[DFT (PBE)] rhombohedral NbKO3 (R3m): atomic volume = 13.4 Å³/atom; vs measured: NbKO3 (P4mm): volume 12.98 Å³/atom (diffraction)
[r2SCAN+rVV10] AlFe4Si5 (Pmma): atomic volume = 11.6 Å³/atom